Calculations on YbAl₂O₄Cl in P4/mmm, #123 with the Hubbard-I limit (on PBEsol, with multiplets scaled to measurement) yield a charge transfer energy Δ_CT from the occupied bands to the 4f shell of 3.5 eV and a mean lanthanide oxidation state in the Hubbard-I limit of 3. Calculations on vanadium(II) chloride (VCl₂) in Pnnm, #58 with r2SCAN+U+rVV10 yield a mass per unit volume of 3.24 g/cm^3. As measured, VCl2 (P-3m1) has a density of 3.09 g/cm³ (293 K). Calculations on LiTlBaMgF₆ in F4̄3m, #216 with an optimally tuned hybrid (PBE-based) yield a tuned amount of Fock exchange in the short range of 57.1 % and a second central moment of the Wannier function used in the tuning procedure of 1.83 Å². With r2SCAN+U, we obtain for AgMnCrO₄ in Imma, #74 a calculated smallest direct gap of 0.61 eV. Calculations on Ni₂SeBr₂ in P3̄m1, #164 with r2SCAN+rVV10 yield a ΔE_f of -0.54 eV atom⁻¹. Calculations on CaYFeF7 in P1 with the learned potential PET-OMATPES, at its own relaxed structure and not DFT's yield a volume from machine-learning force field relaxation without DFT refinement of 12.87 A^3/atom, a formation energy ΔE_f predicted by a machine-learned interatomic potential (MLIP) for its own relaxed structure of -3.718 eV atom⁻¹ and a MLIP E_hull (MLIP-relaxed structure) of 65 meV/atom. Calculations on diiron carbide (Fe₂C) in P4₂/mnm, #136 with DFT-PBE yield a net magnetization of 1.04 μB/atom. Experimentally, Fe2C (ε) has a saturation moment per atom of 1.15 μB. Calculations on LiTl₂GaF₆ in Fm3̄m, #225 with DFT-HSE06 yield a ΔE_f of -2.47 eV atom⁻¹. Calculations on CsHoS2 in P63/mmc with r2SCAN+rVV10 yield a mass per unit volume of 5.33 g/cm^3. With DFT-r2SCAN, we obtain for GdPdAgIn in F-43m a mass per unit volume of 9.84 g/cm^3, an energy relative to competing phases of 76 meV/atom, an E_coh of 3.92 eV atom⁻¹ and a DOS at E_F of 0.56 per eV per atom. With r2SCAN+rVV10, we obtain for AgCoCl₃ in C222₁, #20 a volume of 24.6 A^3/atom. With r2SCAN+rVV10, we obtain for BeP₂O₄F₄ in I4₁22, #98 a lowest zone-centre optical mode frequency of 9 cm^-1 and a wavenumber of the highest vibrational mode at the Brillouin zone center with TO–LO splitting of 1382 cm^-1. With DFT-r2SCAN, we obtain for Cs₂Mn₄SnTe₃ in Amm2, #38 a mass per unit volume of 5.01 g/cm^3, an energy relative to competing phases of 80 meV/atom and an E_coh of 3.09 eV atom⁻¹. Calculations on UPtGe in R3m, #160 with DFT-r2SCAN yield a calculated band-gap energy of 0.00 eV. With r2SCAN+rVV10, we obtain for TlCd₂AuTe₃ in P6₃/mmc, #194 a ΔE_f of -0.30 eV atom⁻¹. Calculations on TlCdZrF₇ in Cmcm, #63 with r2SCAN0 yield a calculated smallest direct gap of 7.48 eV, a calculated E_g (with SOC) of 7.22 eV, a mass per unit volume of 5.63 g/cm^3 and an energy relative to competing phases of 0 meV/atom. With DFT-PBE, we obtain for NaHf₂VF₁₁ in C2/m, #12 a volume of 14.8 A^3/atom. Measurements on NaHf2VF11 (C2/m) find a volume of 14.25 Å³/atom (diffraction). With r2SCAN+U+rVV10, we obtain for α-CoI2 in P-3m1 a net magnetization of 0.00 μB/atom. Calculations on Li₂(N₃)Br in P4̄m2, #115 with DFT-PBE yield a bulk elastic modulus of 21 GPa. Calculations on WB₆ in Pm3̄m, #221 with DFT-r2SCAN yield a mass per unit volume of 6.07 g/cm^3, an energy relative to competing phases of 1011 meV/atom, an E_coh of 5.61 eV atom⁻¹ and a DOS at E_F of 0.23 per eV per atom. With DFT-HSE06, we obtain for LuSiF₇ in P2₁, #4 a calculated smallest direct gap of 10.14 eV. Calculations on CoTaO₄ in P2/c, #13 with r2SCAN+U yield a mass per unit volume of 8.37 g/cm^3 and an energy relative to competing phases of 60 meV/atom. Calculations on NiVO₃ in Cmcm, #63 (transition: Néel) with r2SCAN+U fit to orders yield a θ_CW (fit to energies of magnetic configurations) of 27 K. In experiments on NiVO3 (triclinic distorted ilmenite, P-1), the Curie-Weiss temperature is -129.5 K (dc susceptibility). With DFT-PBE, we obtain for NbW₂Ni₃B₃ in Amm2, #38 a volume of 10.7 A^3/atom. With HSEsol, we obtain for LiSrSF in P4/nmm, #129 a calculated band-gap energy of 4.60 eV. With r2SCAN+rVV10, we obtain for Hg₃PI₃ in Pm, #6 a mass per unit volume of 7.16 g/cm^3, an energy relative to competing phases of 47 meV/atom and an E_coh of 1.67 eV atom⁻¹. With DFT-HSE06, we obtain for Y3Mg2N4Cl in R-3m a calculated smallest direct gap of 2.31 eV. With DFT-r2SCAN, we obtain for CaLa₂MnO in P4/mmm, #123 a net magnetization of 0.00 μB/atom. Calculations on Sr₂NbO₃N in Aem2, #39 with r2SCANh yield a net magnetization of 0.00 μB/atom. Calculations on Be₂(PO₄)F in C2/c, #15 with DFT-r2SCAN yield a volume of 11.5 A^3/atom. With DFT-r2SCAN, we obtain for HfFe₅ in P6₃mc, #186 a volume of 13.4 A^3/atom. Calculations on RaMg2Cl6 in P-31m with r2SCAN+rVV10 yield a calculated smallest direct gap of 6.05 eV.